{"formula": "ScAgSeTe", "sg": "R-3m", "xc": "DFT-PBEsol", "remark": "doubtful", "mean high-frequency relative permittivity": 13.84, "static refractive index n(0) averaged over directions": 3.721}
{"formula": "BaAl2Se2Te2", "sg": "Cccm, No. 66", "case": "-2% [100] uniaxial strain", "xc": "PET-OMAD-S (machine-learned potential)", "ΔE vs. the undeformed cell [meV per atom]": 2.240, "stress along the uniaxial loading direction (positive for tension) [GPa]": -1.127}
{"formula": "SnHg4Se4Te", "sg": "R3m, No. 160", "xc": "r²SCAN+rVV10", "calculated band gap [eV]": 0.00}
{"formula": "Al2Si2O7", "sg": "C2/m, No. 12", "xc": "r²SCAN+D3(BJ)", "remark": "without LO-TO splitting", "maximum zone-center phonon frequency (no LO-TO splitting) [cm⁻¹]": 1283}
{"formula": "BaSe3", "sg": "P-421m, No. 113", "experimental value": "band gap 1.6 eV (powder, optical absorption edge)", "xc": "r²SCAN+D3(BJ)-ATM+SOC", "calculated band gap [eV]": 1.28}
{"formula": "HgBe3S2Se2", "sg": "Cmm2, No. 35", "xc": "MACE-MPA-0 (machine-learned potential)", "ΔE_f [eV atom⁻¹]": -0.63}
{"formula": "MgHfN2", "sg": "I-42d, No. 122", "xc": "DD-RSH-CAM", "calculated lowest direct bandgap [eV]": 4.436}
{"formula": "PdPtBr6", "sg": "R-3", "xc": "SOGGA", "elastic tensor component C44 [GPa]": 9.05, "ν (Hill average)": 0.369, "polycrystalline P-wave velocity [km s⁻¹]": 2.890, "aggregate shear-wave velocity V_S [km s⁻¹]": 1.317, "Debye characteristic temperature from elastic data [K]": 153.5}
{"formula": "CoNiB2", "sg": "Amm2, No. 38", "case": "at p = 4 GPa", "xc": "DFT-r2SCAN", "DOS within ~0.2 eV of E_F [states/eV per atom]": 0.476, "Fermi-surface average of v_F [10⁵ m/s]": 3.554, "free-carrier plasma energy averaged over all directions [eV]": 5.051, "direction-averaged ρλ [10⁻¹⁶ Ω m²]": 7.958}
{"formula": "MnPd2Pb", "sg": "Fm-3m, No. 225", "case": "using the MnPd2Sn cell parameters", "xc": "DFT-HSE06", "lowest Γ-point phonon frequency excluding acoustic modes (imaginary reported as negative) [cm⁻¹]": 107.0}
{"formula": "YTeI", "sg": "P4/nmm", "xc": "DFT-PBEsol", "ΔE_f [eV atom⁻¹]": -1.25}
{"formula": "SiO2", "sg": "Ibam, No. 72", "case": "-3.6% axial strain along [100] at fixed cross-section", "xc": "DFT-r2SCAN", "ΔE vs. the undeformed cell [meV per atom]": 3.178, "stress along the uniaxial loading direction (positive for tension) [GPa]": -2.331}
{"formula": "Hf3Te2", "sg": "I4/mmm, No. 139", "xc": "rVV10", "remark": "without LO-TO splitting", "maximum zone-center phonon frequency (no LO-TO splitting) [cm⁻¹]": 163}
{"formula": "Nowotny–Juza LiZnP", "case": "at p = 3 GPa", "experimental value": "LiZnP (F-43m) at ambient pressure: volume 16.08 Å³/atom (diffraction)", "xc": "DFT-r2SCAN", "mean atomic volume [Å³/atom]": 14.9}
{"formula": "Pt2AgZn", "sg": "P4/mmm, No. 123", "case": "at p = 6 GPa", "xc": "SOGGA", "calculated band gap [eV]": 0.00}
{"formula": "In3AlP4", "sg": "P3m1, No. 156", "experimental value": "In3AlP4 (alloy, P63mc): band gap 2.05 eV (nanostructure, 300 K, cathodoluminescence)", "xc": "HISS+SOC", "calculated band gap [eV]": 2.36}
{"formula": "TaRh3", "sg": "P63/mmc", "xc": "DFT-PBEsol", "remark": "without LO-TO splitting", "maximum zone-center phonon frequency (no LO-TO splitting) [cm⁻¹]": 254}
{"formula": "Ba2PtSe", "sg": "R-3m, No. 166", "xc": "PET-OMat-S+D3(BJ) (machine-learned potential)", "mean atomic volume [Å³/atom]": 34.3}
{"formula": "Ga2SiS", "sg": "I-42d, No. 122", "case": "-1% [100] uniaxial strain", "xc": "DFT-r2SCAN", "remark": "without LO-TO splitting", "maximum zone-center phonon frequency (no LO-TO splitting) [cm⁻¹]": 414}
{"formula": "2H-ZnSe", "case": "-1% (11-20) biaxial strain", "experimental value": "unstrained ZnSe (wurtzite, P63mc): a = 3.98, c = 6.53 Å, density 5.26 g/cm³ (300 K)", "xc": "DFT-r2SCAN", "a-axis length [Å]": 3.976, "c [Å]": 6.507, "calculated density [g/cm^3]": 5.332, "mean nearest-neighbour distance [Å]": 2.440, "minimum distance from Se to its nearest neighbors [Å]": 2.440, "largest Se–ligand distance in the first coordination shell [Å]": 2.447}
{"formula": "SrGa2O4", "sg": "Fd-3m, No. 227", "xc": "DFT-r2SCAN", "lowest Γ-point phonon frequency excluding acoustic modes (imaginary reported as negative) [cm⁻¹]": 119.3, "mean high-frequency relative permittivity": 3.800, "static refractive index n(0) averaged over directions": 1.950, "refractive index difference n_e − n_o": 0.000}
{"formula": "HgGa4Sb4S", "sg": "R3m", "xc": "PET-OMat-S (machine-learned potential)", "lowest Γ-point phonon frequency excluding acoustic modes (imaginary reported as negative) [cm⁻¹]": 21.12}
{"formula": "diamond-cubic Ge", "case": "at p = 1 GPa", "experimental value": "Ge (diamond, Fd-3m) at ambient pressure: thermal conductivity 60 W/(m K) (300 K)", "xc": "DFT-PBEsol", "average lattice thermal conductivity at room temperature [W/(m K)]": 53.23, "κ_l,avg (300 K, no isotope scattering) [W/(m K)]": 59.27}
{"formula": "TaAu3", "sg": "P4/mmm, No. 123", "xc": "DFT-r2SCAN", "basal-plane ρ_e-ph at room temperature [μΩ-cm]": 10.36, "e-ph resistivity at room temperature (I ∥ c) [μΩ-cm]": 18.14, "electron-phonon coupling constant λ": 0.403, "electron mean free path (EMFP) at room temperature [nm]": 8.576}